Task: estimate the GGA-PBEsol result for the (100) surface of orthorhombic PdSe2 (12.6-Å-thick slab).
Answer: calculated electronic band gap 0.00 eV
Measurements on bulk PdSe2 (Pbca) find a band gap of 0.4 eV (thermal gap).

Q: What does HSE give for NbWO4 in P21/c?
A: The calculated electronic band gap is 0.00 eV.

Q: What does HSE06@PBE give for the (11-20) surface of GaBP2 in P3m1 (3.5-Å-thick slab)?
A: The calculated electronic band gap is 1.98 eV.

Task: estimate the r²SCAN result for a (110) film of HgSe (about 9 Å thick).
Answer: calculated electronic band gap 0.80 eV

Task: estimate the HSE06+D3(BJ)-ATM result for the (100) surface of SnSiO4 in P-421m (11.3-Å-thick slab).
Answer: calculated electronic band gap 3.64 eV

Q: What does HSE06@PBE give for the (11-20) surface of MgZnTe2 in R3m (4.4-Å-thick slab)?
A: The calculated electronic band gap is 3.39 eV.

Q: What does PBE0@PBE give for Ga5As4Sb in Imm2?
A: The calculated electronic band gap is 1.31 eV.

Task: estimate the GGA-PBEsol result for the (010) surface of LaAsTe in Pnma (4.1-Å-thick slab).
Answer: calculated electronic band gap 0.36 eV

Q: What does PBE0@PBE give for the (0001) surface of Rh2O3 in R-3c (9.2 Å film)?
A: The calculated electronic band gap is 2.39 eV.
As measured, bulk Rh2O3 (I, R-3c) has a band gap of 1.4 eV.

Task: estimate the GGA-PBEsol result for GaAl4As4Sb in R3m.
Answer: calculated electronic band gap 0.43 eV

Q: What does PBE0@PBE give for the (110) surface of zinc blende SiGe (H-capped slab of thickness 21.8 Å)?
A: The calculated electronic band gap is 2.03 eV.
Experiment gives Si0.5Ge0.5 (alloy, amorphous) an optical gap of 1.43 eV (film, hydrogenated a-Si,Ge:H, about 50 at.% Ge, magnetron sputtered, Tauc plot).

Task: estimate the HSE06@PBE result for a sheet of Ge2Sb4Se3Te5 in Cm (1 layer).
Answer: calculated electronic band gap 1.00 eV

Task: estimate the non-SCC DFTB+LJ (tight binding) result for a 2D slab of BN in P-6m2 (1L nanosheet).
Answer: calculated electronic band gap 3.93 eV
Experiment gives BN (P-6m2) an optical gap of 6.1 eV (film, 1 layer, 10 K, deep-UV reflectance and photoluminescence).

Task: estimate the SCAN result for calcite-type TiBO3.
Answer: calculated electronic band gap 0.00 eV

Task: estimate the HSE06@PBE result for the (100) surface of Si3C2Ge in C2 (5.0-Å-thick slab).
Answer: calculated electronic band gap 0.57 eV

Task: estimate the HSE06@PBE result for the (100) surface of Al3B2P5 in Imm2 (5.4-Å-thick slab).
Answer: calculated electronic band gap 0.72 eV